{"compound": "C4H2F2N2O3", "space_group": "P212121", "method": "r2SCAN+rVV10", "occupation n_2p per N atom": 3.9, "band center ε_2p − E_VBM of occupied N states [eV]": -5.98, "occupation n_2p per F atom": 5.2, "band center ε_2p − E_VBM of occupied F states [eV]": -5.13}
{"compound": "GeBr₂", "space_group": "P2₁/c, no. 14", "experiment": "volume 30.49 Å³/atom (diffraction)", "method": "r2SCAN+rVV10", "V/N [Å³/atom]": 29.8}
{"compound": "Tl2SnAs2S6", "space_group": "P-3", "method": "r2SCAN+rVV10 shifted to the HSE06 gap", "long-wavelength limit of the optical refractive index n_∞": 2.77, "electronic part of the relative permittivity (ε_el)": 7.69, "refractive index at 589 nm": 3.26, "double refraction at long wavelengths": 0.153, "birefringence at 589 nm": 0.228, "absorption threshold for vertical transitions at α = 1 μm⁻¹ [eV]": 1.93}
{"compound": "YRh4Sn6", "space_group": "I-42m", "method": "DFT (r2SCAN)", "density of states at the Fermi energy [per eV per atom]": 0.45}
{"compound": "Pu₃AlS₆", "space_group": "Cmc2₁, no. 36", "method": "r2SCAN shifted to the HSE06 gap", "refractive index for 589 nm light polarised parallel to the a-axis": 2.64, "refractive index along the b axis at 589 nm": 2.46, "refractive index n in the crystallographic c direction at λ = 589 nm": 2.62}
{"compound": "GeN₂Br₂", "space_group": "C2/m, no. 12", "method": "r2SCAN+rVV10", "a-axis hole mass m_h,a [m_0]": 1.2, "b-axis hole effective mass [m_0]": 1.3}
{"compound": "AuPt₂Sc₄", "space_group": "R3̄m, no. 166", "method": "DFT (r2SCAN)", "λ_dip (reflectance) [nm]": 440, "minimum reflectance of the dip [%]": 24}
{"compound": "BiRbS₂", "space_group": "R3̄m, no. 166", "method": "r2SCAN+rVV10 shifted to the HSE06 gap", "n_o(589 nm)": 3.11, "refractive index n in the crystallographic c direction at λ = 589 nm": 2.75}